First-principles data

Compound & Symmetry & System & Method & Remark & Result & experimental value \\
\hline
2H-WS2 & P63/mmc & Sn substituting for S, 1 in 16 & HSE06+D3(BJ) & - & computed widest gap near the Fermi level 0.522 eV; computed gap between filled and empty levels 0.000 eV & undoped WS2 (P63/mmc): band gap = 1.4 eV (indirect, bulk) \\
MgHgZn$_{2}$Te$_{4}$ & P3m1 & neutral vacancy on the Zn sublattice (site 1 of 2), 32 atoms per supercell & HSE06 & - & computed widest gap near the Fermi level 1.383 eV; computed gap between filled and empty levels 0.000 eV & - \\
Al$_{2}$S$_{2}$Se & I4$_{1}$md & neutral Se antisite on the S site, 40 atoms per supercell & AM05 & - & computed widest gap near the Fermi level 2.836 eV; computed gap between filled and empty levels 2.836 eV & - \\
Sn4Ge4SSe7 & Pm & neutral Ge vacancy (site 3 of 3), 32-atom cell & HSE06 & doubtful: the run may have ended in a false, metastable or unconverged electronic or spin state & computed widest gap near the Fermi level 1.151 eV; computed gap between filled and empty levels 0.000 eV & - \\
La$_{2}$Ti$_{2}$SiO$_{9}$ & C2/m & Ce-on-La substitution (19-fold site), 1/4 substitution & HSE06 & - & computed widest gap near the Fermi level 2.688 eV; computed gap between filled and empty levels 1.226 eV; net spin moment of the cell 1 μB; largest spin moment on one atom 0.968 μB & - \\
Cu$_{2}$CdGeS$_{3}$Te & Cm & - & r2SCAN & - & computed widest gap near the Fermi level 0.505 eV; computed gap between filled and empty levels 0.505 eV & - \\
Be$_{2}$Sn$_{2}$P$_{3}$As & C2 & - & DD-PBE0 & - & computed widest gap near the Fermi level 1.287 eV; computed gap between filled and empty levels 1.287 eV & - \\
montroydite (mercury oxide) & Pnma & As-on-Hg substitution, 1/16 substitution & vdW-DF3-opt2 & - & computed widest gap near the Fermi level 0.797 eV; computed gap between filled and empty levels 0.000 eV & undoped HgO (Pnma): band gap = 2.19 eV (photoconductivity) \\
Ga$_{2}$AlBAs$_{4}$ & Cm & - & HSE06 & - & computed widest gap near the Fermi level 1.308 eV; computed gap between filled and empty levels 1.308 eV & - \\
K$_{2}$PdS$_{2}$ & Immm & - & PBEsol & - & computed widest gap near the Fermi level 1.037 eV; computed gap between filled and empty levels 1.037 eV & - \\
MgTiIrAl & F-43m & Tl substituting for Al, 6.25% Tl & DD-RSH-CAM & - & computed widest gap near the Fermi level 1.334 eV; computed gap between filled and empty levels 1.334 eV & - \\
Rb2NaMnF6 & I4/mmm & Co substituting for Mn, 1 in 4 & r2SCAN & doubtful: the moment doesn't fit the electron count, so bands are partly filled on this k-mesh & computed widest gap near the Fermi level 1.211 eV; computed gap between filled and empty levels 0.000 eV & - \\
copper(I) tetracyanoborate & P$\bar{4}$3m & Bi-on-Cu substitution, 1/4 substitution & HSE06 & - & computed widest gap near the Fermi level 2.038 eV; computed gap between filled and empty levels 1.942 eV & - \\
TeS & P1 & - & evGW@r²SCAN & - & computed widest gap near the Fermi level 1.171 eV; computed gap between filled and empty levels 1.171 eV & - \\
rock salt zinc(II) oxide & Fm$\bar{3}$m & Cd-on-Zn substitution, 1/16 substitution & r2SCAN & - & computed widest gap near the Fermi level 1.194 eV; computed gap between filled and empty levels 1.194 eV & undoped ZnO (hexagonal): band gap = 3.2 eV (300 K, direct) \\
SnGeSeTe & P3m1 & I-on-Se substitution (site 2 of 3), 1/9 substitution & LDA & - & computed widest gap near the Fermi level 0.210 eV; computed gap between filled and empty levels 0.000 eV & - \\
PoSbBr & P3m1 & Ta-on-Po substitution, 1/9 substitution & HSE06+D3(BJ) & doubtful & computed widest gap near the Fermi level 0.311 eV & - \\
Ga$_{4}$Al$_{2}$N$_{5}$P & R3 & C-on-N substitution (site 3 of 3), 1/10 substitution & N12-SX & doubtful & computed widest gap near the Fermi level 2.500 eV; net spin moment of the cell 0.000 μB; largest spin moment on one atom 0.000 μB & - \\
In$_{3}$Ga$_{3}$Al$_{2}$N$_{8}$ & C222 & - & optB88-vdW & - & computed widest gap near the Fermi level 1.127 eV; computed gap between filled and empty levels 1.127 eV & - \\
lanthanum vanadate & P2$_{1}$/c & Ta-on-vanadium substitution, 1/4 substitution & DD-r²SCANH & - & computed widest gap near the Fermi level 6.166 eV; computed gap between filled and empty levels 6.166 eV & LaVO4 (P21/c): optical gap = 3.4 eV (roughly, from a Tauc plot that assumes an indirect gap, at room temperature, by diffuse reflectance, on a polycrystal) \\
LiMnPO5 & P-1 & - & optPBE-vdW & - & computed widest gap near the Fermi level 0.877 eV; computed gap between filled and empty levels 0.877 eV & - \\
In4GaAs5 & Cm & - & r²SCAN0 & - & computed widest gap near the Fermi level 1.484 eV; computed gap between filled and empty levels 1.484 eV & Ga0.2In0.8As (alloy, F-43m): band gap = 0.51 eV (film, 300 K, direct; epitaxial single crystal on (100) GaAs, n = 1e17-1e18 cm-3, electroreflectance) \\
Zn$_{3}$Al$_{2}$Te$_{6}$ & R3 & neutral vacancy on the Te sublattice (site 3 of 4), 33 atoms per supercell & HSE06 & - & computed widest gap near the Fermi level 1.663 eV; computed gap between filled and empty levels 1.663 eV & - \\
Sc$_{2}$GaAl$_{3}$N$_{6}$ & P4mm & Y-on-Sc substitution (site 1 of 2), 1/8 substitution & HSE06 & - & computed widest gap near the Fermi level 1.874 eV; computed gap between filled and empty levels 1.874 eV & - \\